Calculated properties

| Crystal | Space group | System | Method | Calculated maximum bandgap in the neighbourhood of the Fermi energy [eV] | Calculated HOMO-LUMO gap [eV] | observed |
|---|---|---|---|---|---|---|
| trigonal GaAlN2 | P3m1 | selenium dopant on a nitrogen site (site 3 of 6), on 1 of 24 sublattice sites | DFT-LDA | 2.007 | 0.000 | - |
| orthorhombic sodium tetraiodoaluminate (NaAlI4) | Pnma | potassium dopant on a sodium site, on 1 of 4 sublattice sites | r2SCAN meta-GGA | 4.096 | 4.096 | - |
| Ge2SSe | - | sheet | HSE06 hybrid DFT | 1.554 | 1.554 | - |
| tetragonal HZO (HfZrO4) | P-4m2 | neutral hafnium-on-zirconium antisite, 24-atom host supercell | HSE06@PBE | 6.364 | 6.364 | - |
| SnGe3Si2N8 | C2 | - | PBE0@PBE | 4.090 | 4.090 | - |
| trigonal SnSiC2 | P3m1 | tantalum dopant on a tin site (site 2 of 3), on 1 of 9 sublattice sites | DFT (PBE) | 0.639 | 0.000 | - |
| monoclinic MgZn2O3 | Cm | cadmium dopant on a zinc site (site 2 of 4), on 1 of 12 sublattice sites | optB88-vdW | 1.534 | 1.534 | MgZn2O3 (alloy, P63mc): band gap = 3.99 eV (film, optical transmission) |
| hexagonal Ge3Si3N8 | P-6 | neutral silicon-on-germanium antisite, 28-atom host supercell | HSE06@PBE | 4.602 | 4.602 | - |
| trigonal MgZnO2 | P3m1 | - | HSE03 | 3.262 | 3.262 | MgZnO2 (alloy, P63mc): band gap = 4.5 eV (film) |
| BaPbZr2O6 | Pmm2 | - | revPBE | 3.252 | 3.252 | - |
| tetragonal Sn2GeSiO8 | I-4 | neutral germanium-on-tin antisite (4-fold site), 24-atom host supercell | HSE06@PBE | 2.977 | 2.977 | - |
| SnSSe | - | sheet | DFT (PBE) | 0.864 | 0.864 | - |
| SnSi4C5 | I-4 | - | mBJ | 2.510 | 2.510 | - |
| rhombohedral perovskite lanthanum aluminate | - | yttrium dopant on a lanthanum site, on 1 of 8 sublattice sites | HSE06 hybrid DFT | 5.716 | 5.716 | undoped LaAlO3 (perovskite, R-3c): band gap = 5.6 eV |
| Ag3AsS3 | R3c | Si substituting for As, 25% Si | r2SCAN meta-GGA | 0.612 | 0.612 | undoped Ag3AsS3 (R3c): band gap = 2.0 eV (approximate) |
| monoclinic Al5PAs4 | Cm | tin dopant on an arsenic site (site 2 of 2), on 1 of 12 sublattice sites | PBE+D3 | 0.840 | 0.000 | - |